Within AM05, cubic Rb2MnF6 (+1.6% biaxial strain in the (111) plane, other dimensions held) is found to have a net magnetization of 0.33 μ_B/atom. Within PBEsol, HfNbGeO6 (Imm2) is found to have an electronic density of states near the Fermi level (within about 0.2 eV) of 0.099 states/eV per atom. V2STe2 (P-6m2) (spins alternating (0001) planes) was studied in PBEsol, where its density ρ equals 6.070 g/cm³ and its average nearest-neighbor distance ⟨dNN⟩ equals 2.489 angstrom. FePS3 (C2/m) (+2.4% biaxial strain in the (001) plane, other dimensions held) was studied in optB88-vdW (remark: not the ground state), where its net magnetization equals 0.00 μ_B/atom. Within PBE, CaCo2CO (Fmmm) (at 8 GPa) is found to have a volume of 13.0 Å³/atom. MgCd3Zn2Te6 (P3m1) was studied in PBEsol, where its volume equals 32.0 Å³/atom. Within LDA, Ge5C3 (P-43m) is found to have a Hill-averaged shear modulus GH of 113.7 GPa, an aggregate Young's modulus Y (VRH) of 271.0 GPa, a C11 of 262.0 GPa, a C12 of 88.92 GPa, a C44 of 136.5 GPa and a νH of 0.192. N-phase NaNbO3 was studied in PBEsol, where its density ρ equals 4.555 g/cm³, its average nearest-neighbor distance ⟨dNN⟩ equals 1.998 angstrom, its cell parameter a equals 5.494 angstrom, its cell length c equals 13.71 angstrom and its mean distance d_avg of the 6 nearest atoms from the Na site equals 2.481 angstrom. As measured, it has a = 5.486, c = 13.73 Å (84 K, diffraction). As measured, NaNbO3 (perovskite type) has a density of 4.556 g/cm³ (X-ray cell volume). BaCoF4 (Cmc2_1) (+1% biaxial strain in the (001) plane) was studied in PBEsol, where its net magnetization equals 0.50 μ_B/atom. Li4TiCO6 (C2) was studied in PBEsol, where its volume equals 9.9 Å³/atom. Within r2SCAN+D3(BJ), MgTiS3 (P4mm) is found to have a volume of 24.4 Å³/atom. Within EAM (force field), body-centered cubic Mo is found to have a bulk modulus of 261 GPa. When it is measured, the bulk modulus is 272.5 GPa (300 K). Within PBEsol, Mg3ZnO4 (R-3m) (-0.5% uniaxial strain along [0001]) is found to have a strain energy of 0.215 meV/atom and a uniaxial stress (tension positive) of -1.464 GPa. Ru2GeSi (Pmc2_1) (on the lattice of Ni2GeSi) was studied in PBE, where its electronic density of states near the Fermi level (within about 0.2 eV) equals 0.711 states/eV per atom. GeSiCSn (R3m) (+1% uniaxial strain along [0001]) was studied in rSCAN, where its electronic density of states near the Fermi level (within about 0.2 eV) equals 0.028 states/eV per atom. GaGe (I-4m2) was studied in r2SCAN, where its volume equals 18.4 Å³/atom. Within PBE+D3(BJ), Al4Se3Te3 (P2/m) (+1% biaxial strain in the (001) plane) is found to have a cell parameter a of 6.697 angstrom, a b-axis lattice constant of 3.802 angstrom, a cell length c of 9.584 angstrom, a density ρ of 4.952 g/cm³, an average nearest-neighbor distance ⟨dNN⟩ of 2.583 angstrom and a shortest bond length from Se to its first coordination sphere of 2.456 angstrom. rock-salt LiCl (Fm-3m) was studied in PBEsol, where its volume equals 16.2 Å³/atom. In the lab, it shows a volume of 17.00 Å³/atom (diffraction). NbZrO4 (Pmn21) was studied in SevenNet-l3i5 (machine-learned potential), where its min. optical phonon freq. at Γ (imag. as negative) equals 81.49 cm^-1. Within RPBE, a sheet of SnSb2Se2Te2 (+0.8% uniaxial strain along a shortest lattice vector) (remark: doubtful) is found to have an EA of 4.29 eV. Al3PSb2 (P3m1) was studied in PBEsol, where its Hill-averaged shear modulus GH equals 30.38 GPa, its aggregate Young's modulus Y (VRH) equals 78.16 GPa, its C11 equals 103.6 GPa, its C12 equals 42.72 GPa, its C13 equals 32.70 GPa and its C33 equals 126.1 GPa. LuTaO4 (Pc) was studied in PBEsol (remark: without LO-TO splitting), where its highest Γ-point phonon frequency equals 814 cm^-1. ZrWMo2N4 (P2/m) was studied in PBEsol, where its cell parameter a equals 4.975 angstrom, its b-axis lattice constant equals 2.895 angstrom, its cell length c equals 5.743 angstrom, its density ρ equals 10.50 g/cm³, its average nearest-neighbor distance ⟨dNN⟩ equals 2.169 angstrom and its β angle of the conventional unit cell equals 90.02 degrees. KLaZr2O6 (Pmm2) was studied in MACE-MPA-0 (machine-learned potential), where its min. optical phonon freq. at Γ (imag. as negative) equals 49.16 cm^-1. zinc blende AlAs (-4.5% biaxial strain in the (001) plane) was studied in LDA, where its strain energy equals 34.52 meV/atom and its average in-plane stress (tensile positive) equals -5.742 GPa. YGaAl4N6 (Cm) (+1% biaxial strain in the (001) plane, other dimensions held) was studied in PBE0@PBE, where its calculated smallest direct gap equals 4.613 eV. Within PBEsol, B2 MgEr is found to have a net magnetization of 1.16 μ_B/atom. Ta2W2Mo3 (C2/m) (-0.8% biaxial strain in the (001) plane) was studied in PET-OMat-S (machine-learned potential), where its volume equals 16.4 Å³/atom. Within PBEsol, In2ScAlO6 (P-6m2) is found to have a cell parameter a of 3.358 angstrom, a cell length c of 12.13 angstrom, a density ρ of 5.574 g/cm³ and an average nearest-neighbor distance ⟨dNN⟩ of 2.001 angstrom. GePb3C3Sn (Pmm2) (-0.75% uniaxial strain along [100]) was studied in r2SCAN (remark: doubtful), where its strain energy equals 0.512 meV/atom. Cu2FBr (Pmmn) was studied in PBE, where its calculated band gap equals 0.00 eV. Within PBE, alpha-NaFeO2-type KBiS2 is found to have a cell parameter a of 4.157 angstrom, a cell length c of 22.36 angstrom, a density ρ of 4.647 g/cm³ and an average nearest-neighbor distance ⟨dNN⟩ of 2.959 angstrom. As measured, KBiS2 (R-3m) has a = 4.12, c = 22.09 Å (single crystal, single-crystal X-ray diffraction).